## RhNiAl2 (space group P4/mmm)
MACE-MPA-0 (machine-learned potential) results
isotropic shear modulus μ (Hill approximation): 86.65 GPa
Hill-averaged Young's modulus: 224.4 GPa
C11: 263.7 GPa
C12: 142.9 GPa
C13: 140.0 GPa
C33: 265.2 GPa

## hexagonal sodium phosphide (space group P6_3/mmc), +1% biaxial strain in the (0001) plane
r2SCAN results
average volume per atom: 24 Å³ per atom
expt.: unstrained Na3P (P63/mmc): volume 23.32 Å³/atom (165 K, diffraction)

## Rb2SiF6 (rubidium hexafluorosilicate) (space group Fm-3m)
r2SCAN results
average volume per atom: 16 Å³ per atom

## ordered AlAs0.5P0.5 (space group P-4m2)
PBEsol0 results
remark: doubtful: it includes the strain energy of another functional's geometry
mixing enthalpy with respect to F-43m AlP and F-43m AlAs: 8.374 meV atom⁻¹

## chalcopyrite CuGaSe2 (space group I-42d)
PBEsol results
C44: 42.13 GPa
Voigt-Reuss-Hill Poisson ratio ν_VRH: 0.310
polycrystalline longitudinal sound velocity: 4.460 km/s
polycrystalline transverse sound velocity: 2.340 km/s
θD from elastic constants: 280.1 K
expt.: Debye temperature 275 K (chalcopyrite)

## rock-salt CaS (space group Fm-3m), at 2 GPa
PET-OMAD-S (machine-learned potential) results
polycrystalline longitudinal sound velocity: 6.604 km/s
polycrystalline transverse sound velocity: 3.916 km/s
θD from elastic constants: 463.3 K

## fluorite-type PtGa2 (space group Fm-3m), at 2 GPa
PBEsol results
electron-phonon interaction constant lambda: 0.662
mean free path le of conduction electrons at room temperature: 7.822 nm

## rutile tin dioxide (space group P4_2/mnm), +0.5% uniaxial strain along [001]
AM05 results
elastic strain energy: 0.263 meV atom⁻¹
uniaxial tensile stress (negative in compression): 1.322 GPa